[PBEsol] rhombohedral RbKH2 [R3m]: volume = 24 Å³/atom
[r2SCAN] tetragonal Ge5SSe3Te [I4mm]: volume = 23 Å³/atom
[TM] orthorhombic Hg2Mg2S3Se [Pmm2]: volume = 25 Å³/atom
[PET-MAD-S 1.6 (machine-learned potential)] trigonal Au2Zn3 [P-3m1]: volume = 17 Å³/atom
[HSEsol] tetragonal Ta5Cr [P4/mmm]: volume = 17 Å³/atom
[r2SCAN] cubic BaSrHfNbO6 [F-43m]: volume = 14 Å³/atom
[HSE06+D3] trigonal TiAs2O6Cl2 [P-3]: volume = 20 Å³/atom
[LAK] B2 NiMn [Pm-3m], +3% uniaxial strain along [001]: volume = 13 Å³/atom [observed: unstrained NiMn (Pm-3m): volume 13.23 Å³/atom (diffraction)]
[PBEsol] cubic VPd3 [Pm-3m], +0.75% uniaxial strain parallel to [111] (remark: not the ground state): volume = 14 Å³/atom [observed: unstrained VPd3 (I4/mmm): volume 14.34 Å³/atom (diffraction)]
[PET-OMat-S (machine-learned potential)] trigonal Sr3Mg2Cu2As4 [P-3m1]: volume = 24 Å³/atom
[PET-OMat-S (machine-learned potential)] rhombohedral Ag4CaAs2 [R-3m]: volume = 20 Å³/atom
[PET-OMAD-S (machine-learned potential)] rhombohedral NbW2C2 [R-3m]: volume = 12 Å³/atom
[HSE06] HgTl2PbBr4 [C2/m]: volume = 37 Å³/atom
[PET-OMat-S (machine-learned potential)] TaNbPd10 [C2/m]: volume = 16 Å³/atom
[PBEsol] hexagonal MgTiAu2Si2 [P-6m2]: volume = 16 Å³/atom
[SG4] tetragonal In4PAsBi2 [P-42m]: volume = 32 Å³/atom